[PBE] Cd1 Ni2 Ru1 in Fm-3m, #225: formation energy = 0.29 eV/atom
[PBEsol] MgCd3ZnTe5 in Cm, -2% biaxial strain in the (001) plane: hole conductivity effective mass (directional harmonic mean) = 0.213 m₀, total energy per atom referenced to zero strain = 4.741 meV atom⁻¹, mean in-plane stress (negative in compression) = -1.111 GPa
[GFN1-xTB (tight binding)] ordered Ga0.8Al0.2P0.6As0.4 in Cm, #8: B0 = 65 GPa
[LDA] Cr1 Ge1 Te3, 2D form, in-plane strain: +1.6%, biaxial: largest local magnetic moment (spin contribution) = 2.792 μB
[PBE+D4] gallium(II) sulfide, 2D form, in-plane uniaxial ε = +3%, ⊥ shortest lattice translation: IP = 6.30 eV
[PET-MAD-S 1.6 (machine-learned potential)] GeSi4C5 in Imm2: B0 = 201 GPa
[PBEsol] chalcopyrite silver indium selenide in I-42d, #122: crystallographic density Dx = 5.797 g/cm³, avg. NN distance rNN = 2.606 angstrom, a = 6.060 angstrom, length of lattice vector c = 11.88 angstrom, avg. NN distance at the Ag site (4 neighbors) = 2.606 angstrom [expt.: density = 5.81 g/cm³ (chalcopyrite, X-ray), a = 6.101, c = 11.691 Å (chalcopyrite, 301 K, X-ray powder diffraction)]
[PBEsol] InAgO in Cmme (remark: doubtful: it includes the strain energy of another functional's geometry): formation energy = -0.28 eV/atom
[r2SCAN+rVV10] Cd1 Cl1 Hg1 P1 in Pmm2, #25, +1.2% equibiaxial strain in (010): me* = 0.20 m₀
[LDA] Al2 N1 P1 in P3m1, #156, under 4.5 GPa pressure: mean atomic volume = 14.2 Å^3/atom
[r2SCAN+D3(BJ)-ATM] hafnium silicate in Cmmm, #65: computed Eg^dir = 2.429 eV
[r2SCAN] WO3 in P4/nmm: S-wave velocity of the polycrystalline material = 3.810 km/s, Debye temperature from elastic constants = 523.2 K [expt.: WO3 (phase not stated): Debye temperature = 380 K (1 to 55 K, calorimetric, heat capacity)]
[optB86b-vdW] nickel monosilicide in Pmmn, #59: formation energy = -0.45 eV/atom [expt.: NiSi (Pnma): formation enthalpy = -86.3 kJ/mol]
[rSCAN] zirconium nitride in P63/mmc, #194: electronic density of states near the Fermi level (within about 0.2 eV) = 0.260 states/eV per atom
[PET-OMat-S (machine-learned potential)] In2Ga2P3As in R3m, +3% uniaxial strain along [0001]: total energy per atom referenced to zero strain = 7.575 meV atom⁻¹, uniaxial stress (tension positive) = 3.300 GPa
[PBE] Al1 B4 N5 in R3m, #160, (10-10)-plane biaxial strain: +2%, cell clamped out of plane (remark: doubtful): me* = 0.53 m₀
[LDA] In1 Te4 V1 in P-6m2, #187, ferromagnetic: electronic density of states near the Fermi level (within about 0.4 eV) = 0.757 states/eV per atom, largest local magnetic moment (spin contribution) = 0.003 μB
[PBE] Ba2 O6 Ta1 Zr1 in P4/mmm, #123: a = 4.172 angstrom, length of lattice vector c = 8.375 angstrom, crystallographic density Dx = 7.323 g/cm³, avg. NN distance rNN = 2.243 angstrom, minimum first-shell coordination distance d_min of O = 2.031 angstrom, longest O–neighbour distance in the first coordination sphere = 2.156 angstrom
[PBEsol] ordered Hf0.8Zr0.2N in I4/mmm, #139, -2% equibiaxial strain in (001) (remark: doubtful): total energy per atom referenced to zero strain = 21.75 meV atom⁻¹
[PBEsol] indium monoselenide, 2D form: IP = 6.01 eV
[PET-MAD-S 1.6 (machine-learned potential)] Mo3 N4 Nb1 in P-3m1, #164: formation energy = -0.67 eV/atom
[PBE] As4 Ba1 Cu9 Mn1 in C2/m, #12: net spin moment = 0.24 μ_B/atom
[PET-OMat-S (machine-learned potential)] Ag3Ni3Sn2 in R3m (remark: without LO-TO splitting): top zone-centre optical mode = 191 1/cm
[PBEsol+U] cesium nickel chloride in P63/mmc, #194, +1.2% uniaxial deformation along [0001]: mean atomic volume = 25.9 Å^3/atom [expt.: unstrained CsNiCl3 (P63/mmc): volume = 25.93 Å³/atom (100 K, diffraction)]